Calculated properties

At the vdW-DF2 level, NaMg2AlS4 (I-42m) (remark: doubtful) shows a hole effective mass (harmonic mean over directions) of 2.190 m_e. According to DFT (r2SCAN), Co replacing Cr in VCr2Mn3 (P4/mmm, No. 123) (1 out of 8) (remark: doubtful: the cells may be in different spin or electronic states, so their differences needn't come from the stated change) has a DOS within ~0.4 eV of E_F of 0.457 states/eV per atom. According to r²SCAN+D3(BJ), a sheet of TaMoReS6 (Cm) (1 layer) has a heat of formation of -1.0 eV/atom. According to r²SCAN+rVV10, a free-standing 2D crystal of 2H-cadmium(II) iodide (1L) has a calculated band gap of 2.9 eV. Experiment gives CdI2 (P-3m1) a band gap of 3.48 eV (an indirect gap, at 77 K, by optical absorption, on a single crystal).